DFT results

In the lab, unstrained YCo5 (P6/mmm) shows a volume of 13.88 Å³/atom (diffraction). Within PBEsol, CaCu5-type YCo5 (biaxial ε_∥ = +0.75%, (0001) plane) is found to have a V/N of 13.3 Å^3/atom. Measurements on CdGeAs2 (I-42d) find a bulk modulus of 70 GPa. orthorhombic CdGeAs2 (Aem2) was studied in PET-OMAD-S (machine-learned potential), where its bulk elastic modulus equals 57 GPa. Experiment gives unstrained LiBeP (P4/nmm) a volume of 13.15 Å³/atom (diffraction). Within r²SCAN, tetragonal LiBeP (P4/nmm) (biaxial ε_∥ = +1%, (001) plane) is found to have a V/N of 13.2 Å^3/atom. As measured, unstrained SiO2 (C2/c) has a volume of 17.22 Å³/atom (diffraction). monoclinic SiO2 (C2/c) (biaxial ε_∥ = -2.25%, (001) plane) was studied in CHGNet 0.3.0 (machine-learned potential), where its V/N equals 15.5 Å^3/atom. Within GFN1-xTB (tight binding), monoclinic In2GaAlN4 (Cm) is found to have a V/N of 14.9 Å^3/atom. Within PBEsol, tetragonal NbNi9Ga2 (P4/mmm) (biaxial ε_∥ = -2%, (001) plane) is found to have a strain-induced change in total energy of 7.950 meV per atom and a mean in-plane stress (negative in compression) of -5.670 GPa. trigonal Cd2SSe (P3m1) (biaxial ε_∥ = -2.4%, (0001) plane) was studied in PBE+D3(BJ), where its V/N equals 26.0 Å^3/atom. Experiment gives MgS (Fm-3m) a highest zone-centre phonon of 240 cm⁻¹ (infrared spectroscopy). rock-salt MgS (Fm-3m) was studied in PBE (remark: without LO-TO splitting), where its highest Γ-point phonon frequency equals 227 cm^-1. cubic CuPtInPb (F-43m) was studied in PET-OMat-S (machine-learned potential) (remark: without LO-TO splitting), where its highest Γ-point phonon frequency equals 110 cm^-1. Ca2FeSbO6 (P21/m) was studied in PBE (remark: not the ground state), where its unit-cell parameter a equals 5.507 Å, its lattice parameter b equals 7.769 Å, its lattice constant c equals 5.666 Å, its theoretical density equals 4.847 g/cm³, its ⟨d_NN⟩ equals 2.071 Å and its lattice parameter β (conventional cell) equals 90.35 deg. Within PBE, orthorhombic PtNiSi2 (Pmc2_1) (biaxial ε_∥ = -1.6%, (100) plane) is found to have a unit-cell parameter a of 3.535 Å, a lattice parameter b of 5.768 Å, a lattice constant c of 5.323 Å, a theoretical density of 9.482 g/cm³, a ⟨d_NN⟩ of 2.328 Å and a shortest Pt–X distance (X in the first shell) of 2.389 Å. tetragonal SiZr2TiO8 (I-4) was studied in WC, where its average electron effective mass equals 2.13 m_e. orthorhombic SmCoIn (Pnma) was studied in PBE, where its unit-cell parameter a equals 7.113 Å, its lattice parameter b equals 4.141 Å and its lattice constant c equals 8.504 Å. Within PBEsol, orthorhombic Sr2HfTiO6 (Pmm2) is found to have a longest Sr–neighbour distance in the first coordination sphere of 3.065 Å. Within PBE, SnTiO2S (P4/mmm) is found to have a V/N of 15.4 Å^3/atom. A sheet of InBr was studied in TPSS, where its conduction band minimum below the vacuum level equals 2.50 eV. Within rSCAN, GaAl3B2As6 (Cm) (-1% biaxial strain in the (001) plane) is found to have a harmonic mean of the directional hole effective masses of 0.245 m_e. Within PET-OMAD-S+D3(BJ) (machine-learned potential), hexagonal WMoS4 (P-6m2) (uniaxial strain ε = +2% along [11-20]) is found to have a softest optical mode frequency at q = 0 (negative if unstable) of 34.96 cm^-1. Within PBEsol, cubic LaGe3 (Pm-3m) is found to have a calculated band gap E_g of 0.00 eV. Measurements on unstrained Si (Fd-3m) find a volume of 20.02 Å³/atom (diffraction). hexagonal diamond Si (uniaxial strain ε = +2.4% along [0001]) was studied in PBEsol, where its V/N equals 20.3 Å^3/atom. Experimentally, Ba2ZnS3 (Pnma) has a volume of 26.74 Å³/atom (diffraction). orthorhombic Ba2ZnS3 (Pnma) was studied in PBE, where its V/N equals 27.5 Å^3/atom. Within PBEsol, Pb2SnS2Se (Imm2) is found to have a formation energy per atom of -0.51 eV atom⁻¹. rhombohedral B2AsSb (R3m) (uniaxial strain ε = -1% along [0001]) was studied in PBE, where its V/N equals 16.2 Å^3/atom. Within LDA, rhombohedral AlInGa2S6 (R3) (uniaxial strain ε = -1.5% along [11-20]) (remark: doubtful) is found to have a harmonic mean of the directional hole effective masses of 0.567 m_e. Within MACE-MPA-0 (machine-learned potential), rhombohedral PdAg4Cd2In (R-3m) (remark: without LO-TO splitting) is found to have a highest Γ-point phonon frequency of 134 cm^-1. MgZn2Se3 (P3m1) was studied in MACE-MPA-0 (machine-learned potential), where its C44 equals 18.59 GPa, its ν_VRH equals 0.315, its polycrystalline longitudinal elastic wave velocity v_l equals 4.336 km s⁻¹, its S-wave velocity of the polycrystalline material equals 2.253 km s⁻¹ and its θ_D^el equals 257.1 K. In the lab, BP (F-43m) shows a = 4.538 Å (zincblende, 298 K) and a density of 2.9 g/cm³ (sphalerite, low-temperature form). Within PBE, c-BP is found to have a unit-cell parameter a of 4.547 Å, a theoretical density of 2.953 g/cm³ and a ⟨d_NN⟩ of 1.969 Å. CuSn2SbBr8 (P4mm) (on the lattice of CuSn2SbCl8) was studied in rev-vdW-DF2, where its ⟨d_NN⟩ equals 2.769 Å and its avg. 1NN shell distance (Br site) equals 2.811 Å. Within PBEsol+D3(BJ), cubic GeSn7 (P-43m) (uniaxial [110] strain of +1.6%, laterally clamped) is found to have a calculated band gap E_g of 0.00 eV. monoclinic Ta3Nb3Br16 (Cm) (biaxial ε_∥ = +0.5%, (001) plane) was studied in rev-vdW-DF2 (remark: doubtful: the gap is so narrow that the bands may be crossed or inverted), where its calculated band gap E_g equals 0.06 eV. Within PBEsol, α-Pb3V2O8 (C2) is found to have a calculated E_g^dir of 2.713 eV. Within LDA, orthorhombic In2TeO (Ama2) is found to have a formation energy per atom of -0.60 eV atom⁻¹.